First-principles data

crystal	symmetry	system	lab value	theory	remark	highest phonon wavenumber at q = 0 (without LO–TO splitting) [cm⁻¹]
Al2InPAs2	No. 119	-	-	PET-OMat-S+D3(BJ) (machine-learned potential)	without LO-TO splitting	404
rock salt ScS	-	+1% (111) biaxial strain	-	PET-MAD-S 1.6 (machine-learned potential)	without LO-TO splitting	319
Bi2Cs	No. 227	-	-	PBEsol	without LO-TO splitting	76
BiTlSe2	No. 140	-	-	r2SCAN	without LO-TO splitting	161
K2HgO2	I4/mmm	-	-	PET-OMAD-S (machine-learned potential)	without LO-TO splitting	622
Pt2Si3	No. 164	-	-	PET-OMAD-S (machine-learned potential)	without LO-TO splitting	332
CaCS3	No. 167	-	-	PBEsol	without LO-TO splitting	920
fluorite-type LaH2	-	+1% (001) biaxial strain	-	r2SCAN	without LO-TO splitting	953
CrB-type NiB	-	+3% (001) biaxial strain	-	PBEsol	without LO-TO splitting	798
MoTiSiC	No. 186	-	-	MACE-MPA-0 (machine-learned potential)	without LO-TO splitting	546
TaVWC2	R3m	-	-	PBEsol	without LO-TO splitting	689
Al2GaN3	No. 156	-	-	PBEsol	without LO-TO splitting	773
rock salt CaSe	No. 225	-	highest zone-centre phonon = 168 cm⁻¹ (single crystal, infrared reflection)	PBE+D3(BJ)	without LO-TO splitting	187
CsCl-type AgLi	No. 221	-	-	PBEsol	without LO-TO splitting	339
ordered Zr0.5Hf0.5N	No. 187	-	-	PBE	without LO-TO splitting	632
AlKSi	No. 216	-	-	PET-OMat-S (machine-learned potential)	without LO-TO splitting	283
InAg3	No. 25	-	-	LDA	without LO-TO splitting	188
Pt2Mo5Ta	No. 115	-	-	PET-OMat-S (machine-learned potential)	without LO-TO splitting	268
TaWMo2	F-43m	-	-	r2SCAN	without LO-TO splitting	236
rutile GeO2	-	-3.6% (001) biaxial strain	unstrained GeO2 (rutile, P42/mnm): highest zone-centre phonon = 870 cm⁻¹ (single crystal, nonpolarized backscattering Raman)	PBEsol	without LO-TO splitting	888
SnInAu	No. 129	-	-	SevenNet-0 (machine-learned potential)	without LO-TO splitting	111
cubic Li2S	-	under 20 GPa	Li2S (Fm-3m) at ambient pressure: highest zone-centre phonon = 373 cm⁻¹ (powder, Raman spectroscopy)	PBEsol	without LO-TO splitting	539
Os	No. 194	-	-	PBEsol	without LO-TO splitting	221
W2PdB2	Immm	-	-	r2SCAN	without LO-TO splitting	811
β′-AgMg	-	under 15 GPa	-	EAM (force field)	without LO-TO splitting	307
VNbCP	R3m	-	-	PBEsol	without LO-TO splitting	646
rock salt NbC	No. 225	ε_biax = +1.6% in the (111) plane, all other strains zero	unstrained NbC (Fm-3m): zone-centre TO phonon = 17 THz (zone-centre optical mode, TO and LO not distinguished)	PBEsol	without LO-TO splitting	508
ZrVN	P4/nmm	-	-	PBEsol	without LO-TO splitting	523
CdCl2	No. 166	under 1.5 GPa	-	PBE+D3(BJ)	without LO-TO splitting	237
AlAu2Hf	No. 225	-	-	PBEsol	without LO-TO splitting	199
3C-SiC	F-43m	+2% uniaxial strain along [110]	unstrained SiC (3C (zinc blende), F-43m): highest zone-centre phonon = 797.5 cm⁻¹ (292 K, FTIR reflectance)	PBEsol	without LO-TO splitting	788
AlRu2W	No. 225	-	-	PET-MAD-S 1.6 (machine-learned potential)	without LO-TO splitting	292